Computed values

Q: What does SevenNet-0 (machine-learned potential) give for Ruddlesden-Popper Sr2HfO4 (I4/mmm)?
A: The atomic volume is 15.5 A^3/atom.

Task: estimate the DFT (r2SCAN) result for SrAg2GeS4 (Pmn2_1).
Answer: atomic volume 24.1 A^3/atom

Q: What does DFT (r2SCAN) give for Al2GaP2As (Imm2)?
A: The atomic volume is 21.2 A^3/atom.

Task: estimate the PET-OMAD-S (machine-learned potential) result for AgCu3Al2 (P3m1).
Answer: atomic volume 13.6 A^3/atom

Task: estimate the r²SCAN+SOC result for Y3MgZnGa (Cm).
Answer: atomic volume 23.9 A^3/atom

In the lab, BaZnO2 (P3121) shows a volume of 17.00 Å³/atom (diffraction).
Q: What does DFT (r2SCAN) give for BaZnO2 (Pna2_1)?
A: The atomic volume is 17.1 A^3/atom.

Q: What does PET-OMat-S (machine-learned potential) give for Mn3Fe4Co2Ni (Pmmm)?
A: The atomic volume is 11.3 A^3/atom.

Q: What does DFT (r2SCAN) give for ZrTaCoNi3 (R3m)?
A: The atomic volume is 13.1 A^3/atom.

Task: estimate the DFT-PBEsol result for Pd2AsSe (P2_1/c).
Answer: atomic volume 17.6 A^3/atom

Q: What does rVV10 give for Nb2Sn3S7Se3 (Cm)?
A: The atomic volume is 24.4 A^3/atom.

Task: estimate the EAM (force field) result for NiPt3Cu12 (Im-3m).
Answer: atomic volume 11.7 A^3/atom

Q: What does DFT-PBEsol give for Cu2HgSiTe2S2 (Fmm2)?
A: The atomic volume is 23.0 A^3/atom.

Q: What does DFT-PBEsol give for HfTa3WC5 (I4mm)?
A: The atomic volume is 11.0 A^3/atom.

Q: What does DFT (r2SCAN) give for InBN2 (I-42d)?
A: The atomic volume is 9.6 A^3/atom.

Task: estimate the MACE-MPA-0 (machine-learned potential) result for Mn2CoZn (P4mm).
Answer: atomic volume 12.1 A^3/atom

Q: What does r²SCAN+rVV10 give for K2MnI5 (I4mm)?
A: The atomic volume is 41.5 A^3/atom.

Q: What does DFT-PBEsol give for LaRhSn2 (Cmcm)?
A: The atomic volume is 24.2 A^3/atom.

Q: What does DFT (r2SCAN) give for HfNi2Si2 (P4/nmm)?
A: The atomic volume is 13.3 A^3/atom.

Task: estimate the DFT (r2SCAN) result for VRu8 (I4/mmm).
Answer: atomic volume 13.5 A^3/atom

Q: What does DFT-PBEsol give for Cu2AlBS4 (I-4)?
A: The atomic volume is 15.8 A^3/atom.

Task: estimate the rev-vdW-DF2 result for Ge2Te3 (R-3m).
Answer: atomic volume 27.3 A^3/atom

Task: estimate the WC result for Rb4STe (R-3m).
Answer: atomic volume 43.9 A^3/atom

Task: estimate the DFT-PBEsol result for Ru2Ni3Al5 (Cmmm).
Answer: atomic volume 12.4 A^3/atom

Q: What does DFT-PBEsol give for SrMg5Pd2 (Immm)?
A: The atomic volume is 22.5 A^3/atom.